Calculated properties

According to PET-OMAD-S (machine-learned potential), zinc blende SiGe (biaxial ε∥ = -1.2%, (110) plane) has an E_strain of 3.197 meV per atom and a half-trace of the in-plane stress tensor (compression negative) of -2.000 GPa.

According to HSE06@PBE, LiH2N [Pccn, #56] has a theoretical electronic band gap of 4.62 eV.

At the PBEsol level, Zr5CuSn3 [P63/mcm, #193] (+3% [0001] uniaxial strain, lateral dimensions fixed) shows an electronic density of states near the Fermi level (within about 0.4 eV) of 0.811 states/eV per atom, an E_strain of 11.45 meV per atom and a tension-positive uniaxial stress of 5.876 GPa.

At the SevenNet-l3i5 (machine-learned potential) level, MnFeCo3Ni3 [P4mm, #99] shows an elastic stiffness constant C44 of 125.9 GPa, a νH of 0.245, a polycrystalline longitudinal sound velocity of 5.195 km s⁻¹, an isotropic aggregate VS of 3.017 km s⁻¹ and a Debye temperature from elastic constants of 449.1 K.

According to PET-OMAD-S (machine-learned potential), SnCd3Se2Te2 [C2/m, #12] (biaxial ε∥ = -1%, (001) plane) has an E_strain of 1.547 meV per atom and a half-trace of the in-plane stress tensor (compression negative) of -0.974 GPa.

According to PBE, titanium arsenide [Fm-3m, #225] (-4.5% biaxial (001) strain at constant perpendicular cell length) has a lowest optical-branch frequency at the BZ center (negative for an imaginary mode) of 248.7 cm⁻¹.

According to PBE, AgCdVO4 [Pnma, #62] (-1.2% strain applied along the [001] axis) has a lattice constant a of 10.07 Å, a unit cell dimension b of 7.090 Å, a cell parameter along the c axis of 5.458 Å, a D_calc of 5.716 g/cm^3, an average nearest-neighbor distance of 1.896 Å and a minimum first-shell distance around O of 1.708 Å. Experiment gives AgCdVO4 (Pnma) a = 9.786, b = 6.994, c = 5.439 Å (diffraction, on the paper's own axes).

At the PBE level, Ca2TaTiO6 [Fm-3m] (remark: doubtful: it includes the strain energy of another functional's geometry) shows a formation energy from the elements of -2.94 eV atom⁻¹.

According to PBE, SnSi5Ge6 [C2, #5] has a reciprocal of the direction-averaged inverse hole effective mass of 0.104 mₑ, a VRH shear modulus G of 50.55 GPa, an E_VRH of 121.2 GPa, a νH of 0.199 and an empirically predicted hardness HV of 7.633 GPa.

According to LDA, Y2ScGaN4 [R-3m, #166] has a reciprocal of the direction-averaged inverse hole effective mass of 0.569 mₑ, a VRH shear modulus G of 92.39 GPa, an E_VRH of 240.2 GPa, an elastic stiffness constant C11 of 351.6 GPa and an elastic stiffness constant C12 of 143.1 GPa.

According to PBEsol, SrAgSF [P4/nmm, #129] (remark: without LO-TO splitting) has a maximum zone-center phonon frequency (no LO-TO splitting) of 311 cm⁻¹.

According to MACE-MPA-0+D3(BJ) (machine-learned potential), B2AsSb [P-4m2] (-2% biaxial strain in the (001) plane) has a volume per atom of 15.4 A^3/atom.

At the rev-vdW-DF2 level, Pt5S7Se3 [P3m1, #156] (+1.6% [1-100] uniaxial strain, lateral dimensions fixed) shows an average nearest-neighbor distance of 2.446 Å, a minimum first-shell distance around S of 2.420 Å and a largest S–ligand distance in the first coordination shell of 2.443 Å.

According to PBEsol, Cs3AgO [P63/mmc, #194] (biaxial ε∥ = -1%, (10-10) plane) has a volume per atom of 37.9 A^3/atom.

At the CHGNet 0.3.0 (machine-learned potential) level, 4H-carbon shows an E − E(diamond structure) of 24.79 meV per atom.

According to PBE+D3(BJ), BiSn [Fm-3m, #225] (-1% strain applied along the [110] axis) has an E_strain of 0.211 meV per atom and a tension-positive uniaxial stress of -0.228 GPa.